DFT results

Within r²SCAN, Co4Pt2Al3Ga3 (Pmmm, No. 47) (superlattice with a 1 + 1 repeat) is found to have a volume of 12.5 Å³ per atom. tetragonal GeP (I4mm) was studied in r²SCAN, where its volume equals 17.8 Å³ per atom. In the lab, GeP (C2/m) shows a volume of 20.75 Å³/atom (90 K, diffraction). Within r²SCAN, La2Y2GePTe2 (Cmmm, No. 65) (superlattice with a 3 + 3 repeat) is found to have a volume of 29.4 Å³ per atom. Within PBEsol, In4SeS (R-3m, No. 166) (superlattice with a 2 + 2 repeat) is found to have a volume of 25.3 Å³ per atom. Within r²SCAN, TaFe4Zn (F-43m, No. 216) (remark: doubtful) is found to have a volume of 12.7 Å³ per atom. Within PBEsol, AgCu2 (Cmcm, No. 63) is found to have a volume of 13.3 Å³ per atom. Ta2CoAgCu4 (P21/m) (2 + 2 superlattice) was studied in r²SCAN, where its volume equals 13.5 Å³ per atom. Within SevenNet-0 (machine-learned potential), Sc2Ir4SnGe (P4/mmm, No. 123) (superlattice with a 1 + 1 repeat) is found to have a volume of 16.1 Å³ per atom. A-type Lu2O3 was studied in PBEsol, where its volume equals 12.6 Å³ per atom. Measurements on Lu2O3 (I213) find a volume of 13.94 Å³/atom (diffraction). Co2NiCuAl2In2 (Pmm2, No. 25) (superlattice with a 1 + 1 repeat) was studied in SevenNet-0 (machine-learned potential), where its volume equals 14.1 Å³ per atom. MoWB (P4/nbm, No. 125) (superlattice with a 2 + 2 repeat) was studied in HSE06, where its volume equals 12.1 Å³ per atom. Within HSE06, IrRhGe2 (Pmc21, No. 26) (superlattice with a 1 + 1 repeat) (remark: doubtful: it relaxed to a cell whose proportions differ from the given one's by over 8%) is found to have a volume of 14.9 Å³ per atom. Within PBEsol, FeNiZn4CdAg (Pmm2, No. 25) (superlattice with a 2 + 2 repeat) is found to have a volume of 13.9 Å³ per atom. Y2SnGe (C2/m, No. 12) (superlattice with a 2 + 2 repeat) was studied in PET-MAD-S 1.6 (machine-learned potential), where its volume equals 25.3 Å³ per atom. wurtzite CdTe (P63mc, No. 186) was studied in PBEsol, where its volume equals 34.2 Å³ per atom. Experiment gives CdTe (F-43m) a volume of 34.01 Å³/atom (diffraction). Within PET-OMat-S (machine-learned potential), GdVO4 (I41/amd, No. 141) is found to have a volume of 14.2 Å³ per atom. Experimentally, GdVO4 (I41/amd) has a volume of 13.63 Å³/atom (diffraction). Within EAM (force field), Pt2Ag5Au5 (Pmma, No. 51) (superlattice with a 2 + 2 repeat) is found to have a volume of 16.5 Å³ per atom. Within PBEsol, TaNbAs4 (P2/c, No. 13) (superlattice with a 2 + 2 repeat) is found to have a volume of 17.7 Å³ per atom. SrS3 (Aea2, No. 41) was studied in PET-MAD-S 1.6 (machine-learned potential), where its volume equals 25.2 Å³ per atom. Within Stillinger-Weber (force field), Hg4SeTe3 (P3m1, No. 156) is found to have a volume of 32.2 Å³ per atom. Pt2Cu3Ag3 (R-3m, No. 166) (superlattice with a 2 + 2 repeat) was studied in PBEsol, where its volume equals 14.3 Å³ per atom. Within PBEsol, YNi2Ge2 (P4/nmm, No. 129) is found to have a volume of 15.5 Å³ per atom. Ti2CO (P4/mmm, No. 123) was studied in r²SCAN, where its volume equals 9.9 Å³ per atom. Within PET-OMAD-S (machine-learned potential), ZrPdPtGe2 (I-4m2) is found to have a volume of 16.7 Å³ per atom.